Ga4Al3As7 in Cm, Cm order with 48% unlike pairs by DFT-PBEsol (remark: doubtful: it includes the strain energy of another functional's geometry) → E$_f$ -0.36 eV atom⁻¹
Ni$_2$FeO$_4$ in Fd$\bar{3}$m by DFT-PBEsol (remark: doubtful) → mean density of states in a window of roughly ±0.4 eV centred on E$_F$ 0.820 states/eV per atom
Pb$_2$ZrBa$_3$O$_9$ in P$\bar{3}$m1 by SevenNet-0+D3(BJ) (machine-learned potential) (remark: without LO-TO splitting) → highest optical phonon frequency at Γ 701 1/cm
CsSbP$_2$ in Fd$\bar{3}$m by DFT-PBE → volume 47.5 Å^3/atom
M'-yttrium orthotantalate in P2/c by TPSS → theoretical E$_{gap}$ 4.23 eV [lab value: band gap 5.1 eV (powder, absorption edge and luminescence excitation)]
cubic perovskite lanthanum aluminum oxide, +1% strain applied along the [110] axis by HSE06@PBE → theoretical lowest direct bandgap 5.200 eV [lab value: unstrained LaAlO3 (R-3c): band gap 5.6 eV (single crystal, optical measurement)]
Al$_2$Mg$_3$O$_6$ in R3m, -0.8% equibiaxial strain in (0001) by PET-MAD-S 1.6 (machine-learned potential) → strain energy 1.457 meV per atom, direction-averaged in-plane stress σ$_{ip}$ (positive for tension) -2.827 GPa
Zn3PSb in Pmm2, +2.4% biaxial strain in the (001) plane by DFT-PBEsol → longest Sb bond length in the first coordination shell 2.724 Å, relative change in the (001) interplanar spacing -2.410 %
wurtzite GaP in P63mc, +1.5% biaxial strain in the (11-20) plane by DFT-PBEsol → relative change in the (11$\bar{2}$0) interplanar spacing -0.758 %
SiO$_2$ (silicon dioxide) in C2/c, -1.6% equibiaxial strain in (010) by MACE-MPA-0 (machine-learned potential) → strain energy 2.116 meV per atom, direction-averaged in-plane stress σ$_{ip}$ (positive for tension) -1.354 GPa
MoW$_3$Se$_8$ in Imm2, +2% (010) biaxial strain, out-of-plane dimension fixed by PBE+D3(BJ) → ⟨d$_{NN}$⟩ 2.547 Å, smallest first-neighbour distance of tungsten 2.542 Å, longest W bond length in the first coordination shell 2.549 Å
Zn$_4$SnSeTe$_4$ in Cm by PET-OMAD-S (machine-learned potential) → E$_f$ -0.30 eV atom⁻¹
GeSi5 in Cm by PET-OMAD-S (machine-learned potential) → volume 21.9 Å^3/atom
In$_3$As$_2$Sb in P3m1 by DFT-PBEsol → bulk modulus K 50 GPa
CoBi2TiO6 in C2/c by PBE+U → volume 12.8 Å^3/atom
HfTi2N3 in P-3m1, -1% uniaxial strain along [0001] by PET-OMat-S (machine-learned potential) → strain energy 1.026 meV per atom, uniaxial stress σ (positive in tension) -3.222 GPa
AlIn$_2$As$_2$Sb in P3m1, at p = 6 GPa by DFT-PBEsol → theoretical E$_{gap}$ 0.00 eV
W in Fm-3m by DFT-PBE → volume 16.5 Å^3/atom [lab value: W (Im-3m): volume 15.85 Å³/atom (298 K, diffraction)]
cubic HfSnO$_3$ by DFT-PBE → volume 14.1 Å^3/atom
TiCuLi$_2$NaSe$_4$ in P$\bar{4}$2m by rVV10 (remark: doubtful) → harmonic mean of the directional hole effective masses 1.450 m0
CdZn5Sb4 in P-42m by SevenNet-0 (machine-learned potential) → E$_f$ 0.07 eV atom⁻¹
W$_2$InCuO$_8$ in C2/c by DFT-PBEsol → longest Cu bond length in the first coordination shell 2.324 Å
Ti$_2$ZrHfO$_8$ in Cm, sheared by +3.38% between the [010] and [100] axes by DFT-PBEsol → strain energy 1.666 meV per atom, τ$_{shear}$ 1.213 GPa
MoZrO$_5$ in Pm by DFT-PBEsol → lattice parameter along the a axis 3.922 Å, b-axis length 3.763 Å, length of lattice vector c 6.477 Å, density 4.682 g/cc, ⟨d$_{NN}$⟩ 1.880 Å, conventional-cell β 97.61 °